Calculated properties

Within HSE06 hybrid DFT, Ru substituting for In in chalcopyrite copper indium disulfide (I-42d, tetragonal) (on 1 of 8 sublattice sites) (remark: doubtful: the run may have ended in a false, metastable or unconverged electronic or spin state) is found to have a calculated maximum gap around the Fermi energy of 0.353 eV and a calculated energy gap between occupied and unoccupied states of 0.000 eV. In the lab, undoped CuInS2 (chalcopyrite, I-42d) shows a band gap of 1.6 eV (single crystal, optical absorption).

Co<sub>8</sub>Pt<sub>3</sub> (C2/m, monoclinic) was studied in r2SCAN meta-GGA, where its average distance between Pt and its 12 nearest neighbours equals 2.591 Å.